First-principles data

Al8CdCaO14 (C2, no. 5), uniaxial strain ε = +0.75% along [010] by r2SCAN => cell volume per atom 12.3 A^3/atom
MnCoIrSn (Pmmm) by OFR2 => cell volume per atom 14.4 A^3/atom
ordered Mg0.5Hg0.5Te (Pmn2_1, no. 31), pressurized to 2 GPa by PET-MAD-S 1.6 (machine-learned potential) => cell volume per atom 33.0 A^3/atom
Pd5Pt (P-6m2, no. 187) by rVV10 => cell volume per atom 15.9 A^3/atom
In3Sc2AlN6 (P3m1, no. 156) by PET-OMat-S (machine-learned potential) => cell volume per atom 11.8 A^3/atom
ordered Cs0.5Rb0.5SrBi (P4mm, no. 99) by r2SCAN => cell volume per atom 49.4 A^3/atom
Mo3VZr2N6 (P312, no. 149) by LDA => cell volume per atom 10.2 A^3/atom
ordered Ti3Mo0.5W0.5Co2 (I4/mmm, no. 139) by optB88-vdW => cell volume per atom 14.0 A^3/atom
Sn2CSi5 (P-42m, no. 111) by SevenNet-0 (machine-learned potential) => cell volume per atom 20.1 A^3/atom
ordered Ca3In0.5Ga0.5O (Fm-3m, no. 225), pressurized to 4 GPa by vdW-DF-C09 => cell volume per atom 20.5 A^3/atom
MgLaAg2 (Fm-3m) by LAK => cell volume per atom 25.4 A^3/atom
LaSCl (lanthanum sulfochloride) (Pnma, no. 62) by PET-MAD-S 1.6+D3(BJ) (machine-learned potential) => cell volume per atom 23.5 A^3/atom; vs lab value: LaSCl (Pbcm): volume 28.01 Å³/atom (diffraction)
Cu3Si (tricopper silicide) (Cmmm, no. 65) by MACE-MPA-0 (machine-learned potential) (remark: doubtful: it relaxed to a cell whose proportions differ from the given one's by over 8%) => cell volume per atom 12.1 A^3/atom
VRhZn (P4/nmm) by HSE06 => cell volume per atom 13.4 A^3/atom
ZrCa6S8 (Fm-3m, no. 225) by PBEsol => cell volume per atom 23.3 A^3/atom
MgCdSi2Sb3P (P1) by PET-OMat-S (machine-learned potential) => cell volume per atom 28.3 A^3/atom
AuRbCsP (Ama2, no. 40) by PBEsol => cell volume per atom 31.9 A^3/atom
Al3InZn (Cm, no. 8) by OFR2 => cell volume per atom 19.1 A^3/atom
Al3GaN3P (Cm, no. 8), biaxial ε_∥ = -3%, (010) plane by PBEsol => cell volume per atom 12.4 A^3/atom
Li2NaBrI2 (I4/mmm, no. 139) by MS1 => cell volume per atom 27.4 A^3/atom
ordered Cd0.25Hg0.5Zn0.25S (R3m, no. 160) by r²SCAN+rVV10 => cell volume per atom 23.8 A^3/atom
Pt3K2Se4 (Fmmm, no. 69) by r²SCAN0 => cell volume per atom 26.2 A^3/atom
Au9PtNi2 (C2/m, no. 12) by r2SCAN (remark: doubtful) => cell volume per atom 16.4 A^3/atom
Hf2BC (Amm2) by N12 => cell volume per atom 11.8 A^3/atom